Simulation summary

| Crystal | Space group | Case | Method | V/N [A^3/atom] | experiment |
|---|---|---|---|---|---|
| rock-salt MgSe | Fm-3m, no. 225 | - | PET-OMat-S+D3(BJ) (machine-learned potential) | 20 | - |
| fcc Pt | - | at a pressure of 3 GPa | GGA-PBE | 15 | Pt (Fm-3m) at ambient pressure: volume = 15.09 Å³/atom (diffraction) |
| SrIn$_{2}$ | P6$_{3}$/mmc, no. 194 | - | r2SCAN meta-GGA | 30 | - |
| ordered K$_{0.25}$Na$_{0.75}$F | Pm-3m, no. 221 | - | GGA-PBEsol | 14 | - |
| ScInAlN3 | P3m1 | +2% uniaxial strain along [0001] | GGA-PBEsol | 11 | - |
| zinc-blende GaP | F-43m, no. 216 | - | RPBE+SOC | 21 | volume = 20.24 Å³/atom (diffraction) |
| HfFeSi | Pnma, no. 62 | - | DFT-LDA | 14 | - |
| CaC$_{2}$ | I4/mmm, no. 139 | biaxial ε$_{∥}$ = +1.6%, (100) plane | r2SCAN meta-GGA | 16 | unstrained CaC2 (P-1): volume = 16.32 Å³/atom (diffraction) |